Computed values

1. CsCl-type LuAu, Zr at the Lu position (ZrLu), 25% Zr doping: DFT (PBE) DOS within ~0.4 eV of E_F 0.723 states/eV per atom
2. ordered In0.25Ga0.75P0.75Sb0.25 (space group #1): PBEsol+D3(BJ) hole effective mass m_h* harmonically averaged over directions 0.116 m0
3. Ga2AlAsSb2(010) surface (space group #44), d_slab = 4.2 Å: DFT (PBEsol) specific surface energy 0.51 J/m2
4. LiFe2ZnAs2(110) surface (space group #51), d_slab = 3.8 Å: DFT (PBE) (remark: doubtful) electron work function 4.33 eV
5. ordered InTe0.5Se0.25S0.25 (space group #6), atomically thin sheet, layer count 1: HSE06@PBE calculated bandgap 2.14 eV
6. ordered In0.5Ga0.25Al0.25Sb (space group #8): DFT (PBE) volume 33.2 Å3/atom
7. Sc2TiSiO7 (space group #8): RPBE (remark: doubtful) hole effective mass m_h* harmonically averaged over directions 5.629 m0
8. Ga2SiTe (space group P3m1), (11-20) surface, 4.1 Å film: HSE06+D3(BJ) ionisation energy 5.57 eV
9. 1T-hafnium disulfide, atomically thin sheet, layer count 1: vdW-DF-cx calculated minimum direct energy gap 1.972 eV
10. Cs2SnGeBr4Cl2 (space group Pmmm): DFT (PBEsol) calculated bandgap 0.00 eV
11. NiCuSi(110) surface (space group #216), d_slab = 7.6 Å: DFT (PBEsol) electron work function 4.76 eV
12. CdZnO2 (space group R3m), (11-20) surface, 5.1 Å film: r2SCAN meta-GGA ionisation energy 5.74 eV
13. Sc2SeTe2(11-20) surface (space group #187), d_slab = 4.4 Å: DFT (PBE) specific surface energy 0.46 J/m2
14. Re2RuPtSi2 (space group Pmn21): SevenNet-0 (machine-learned potential) (remark: without LO-TO splitting) ω_max(Γ) 379 cm-1
15. Sn4GeSeTe4 (space group R3m), (11-20) surface, 4.3 Å film: DFT (PBEsol) calculated minimum direct energy gap 0.766 eV
16. TaNb2C3(001) surface (space group #71), d_slab = 19.0 Å: vdW-DF-cx electron work function 4.04 eV
17. ilmenite NiTiO3 (space group R-3), (0001) surface, 9.2 Å film: DFT (PBE) highest spin magnetic moment among all atomic sites 1.539 μB
18. SnSeTe (space group P3m1), (11-20) surface, 10.3 Å film: PET-OMAD-S (machine-learned potential) specific surface energy 0.36 J/m2
19. rock salt scandium nitride (space group #225): DFT (PBE) unit-cell edge length a 4.510 angstrom, density ρ 4.269 g/cm³, mean NN distance 2.255 angstrom, shortest interatomic distance d_min 2.255 angstrom [experiment: a = 4.502 Å (rocksalt), density = 4.21 g/cm³ (B1)]
20. ZrTaC2 (space group #123): DFT (PBE) unit-cell edge length a 3.245 angstrom, lattice parameter c 4.562 angstrom, density ρ 10.24 g/cm³, mean NN distance 2.281 angstrom, shortest interatomic distance d_min 2.281 angstrom
21. ordered In0.75Ga0.25Se0.75S0.25 (space group #156), Si at the In position (SiIn) (site 2 of 3), on 1 of 12 sublattice sites: DFT-LDA (remark: doubtful: it includes the strain energy of another functional's geometry) ΔE_sub 1.41 eV
22. sinoite (disilicon dinitride oxide), (010)-oriented surface, d_slab = 11.0 Å: HSE06@PBE calculated minimum direct energy gap 4.758 eV
23. Al5GaN6(10-10) surface (space group #157), d_slab = 14.1 Å: DFT-LDA ionisation energy 6.12 eV
24. θ-Al2O3 (space group C2/m): PET-OMAD-S (machine-learned potential) volume 9.4 Å3/atom [experiment: volume = 9.37 Å³/atom (diffraction)]